Task: estimate the r²SCAN+rVV10 result for HfPd (P4/nmm).
Answer: V/N 17.9 Å^3/atom

Q: What does r2SCAN give for CaLi2InS4 (I-42m)?
A: The V/N is 21.1 Å^3/atom.

Q: What does N12 give for MgHg4STe4 (Imm2) (ε_[001] = -3%, uniaxial)?
A: The V/N is 32.3 Å^3/atom.

Q: What does MS2 give for iron monosilicide (Pm-3m) (under 3 GPa pressure)?
A: The V/N is 10.2 Å^3/atom.

Q: What does CHGNet 0.3.0 (machine-learned potential) give for yttrium nickel borocarbide (I4/mmm) (ε_biax = +2.4% in the (100) plane)?
A: The V/N is 11.0 Å^3/atom.

Q: What does r2SCAN give for BaCa2PAs (P4mm)?
A: The V/N is 36.4 Å^3/atom.

Q: What does PET-OMat-S (machine-learned potential) give for CaPd2Zn2 (I4/mmm)?
A: The V/N is 19.3 Å^3/atom.

Q: What does PET-OMAD-S (machine-learned potential) give for Pt2AgCu (P4mm)?
A: The V/N is 14.5 Å^3/atom.

Q: What does PET-OMAD-S (machine-learned potential) give for Sc2GaN3 (C2/m)?
A: The V/N is 10.6 Å^3/atom.

Q: What does AM05 give for Rb5AuI4 (I4/mmm) (ε_biax = +0.5% in the (001) plane)?
A: The V/N is 50.9 Å^3/atom.

Q: What does PBEsol give for Mg2PtAg (Cmmm) (remark: doubtful: it relaxed to a cell whose proportions differ from the given one's by over 8%)?
A: The V/N is 16.3 Å^3/atom.

Q: What does r2SCAN give for TiFeNiAl (F-43m)?
A: The V/N is 12.4 Å^3/atom.

Task: estimate the HSE06 result for Nb2GaAl3 (R-3m) (under 3 GPa pressure).
Answer: V/N 15.2 Å^3/atom

Q: What does AM05 give for TaRuNiAl (P4mm)?
A: The V/N is 13.8 Å^3/atom.

Task: estimate the SOGGA result for NaAgGa2Te4 (I-4).
Answer: V/N 31.3 Å^3/atom

Task: estimate the PET-OMat-S (machine-learned potential) result for K2TiH5 (P4/mmm).
Answer: V/N 17.9 Å^3/atom

Q: What does PBEsol give for Li2SnGeAs2 (P1)?
A: The V/N is 20.1 Å^3/atom.

Task: estimate the rVV10 result for In3GaSe3S (R3m).
Answer: V/N 28.5 Å^3/atom

Task: estimate the LDA result for RhSn (P6_3/mmc).
Answer: V/N 18.4 Å^3/atom
In the lab, RhSn (P213) shows a volume of 16.92 Å³/atom (diffraction).

Q: What does rigid-ion Morse (force field) give for thortveitite (scandium pyrosilicate) (ε_biax = +1.2% in the (001) plane)?
A: The V/N is 11.8 Å^3/atom.
Measurements on unstrained Sc2Si2O7 (C2/m) find a volume of 11.47 Å³/atom (diffraction).

Task: estimate the r2SCAN result for Sc2ZrIn (P4/mmm).
Answer: V/N 23.1 Å^3/atom

Task: estimate the r2SCAN result for KAg2PTe4 (I-42m).
Answer: V/N 32.5 Å^3/atom

Task: estimate the r2SCAN result for YMg3Pt4Sb4 (P-43m).
Answer: V/N 21.6 Å^3/atom

Task: estimate the r²SCAN+SOC result for Sc4Au3In (R-3m).
Answer: V/N 20.0 Å^3/atom

Q: What does LDA give for AgCdCl3 (C2/m)?
A: The V/N is 22.8 Å^3/atom.

Q: What does SevenNet-0 (machine-learned potential) give for Li2AgPSe4 (I-42m)?
A: The V/N is 24.3 Å^3/atom.

Q: What does BEEF-vdW give for SrAuIn2Ge (I4mm)?
A: The V/N is 26.4 Å^3/atom.

Task: estimate the vdW-DF3-opt1 result for dicalcium stannate (Pbam) (under 12 GPa pressure).
Answer: V/N 12.0 Å^3/atom
Experimentally, Ca2SnO4 (Pbam) at ambient pressure has a volume of 13.02 Å³/atom (diffraction).

Task: estimate the LDA result for BeZn3S4 (P-43m).
Answer: V/N 17.3 Å^3/atom

Q: What does LDA give for Mg2Bi2S4IBr (Cm)?
A: The V/N is 23.8 Å^3/atom.

Task: estimate the r²SCAN-L result for Ti3Mo2WGe2Si (Amm2).
Answer: V/N 15.5 Å^3/atom

Q: What does MACE-MPA-0 (machine-learned potential) give for YTa2Ni2 (I4/mmm)?
A: The V/N is 18.0 Å^3/atom.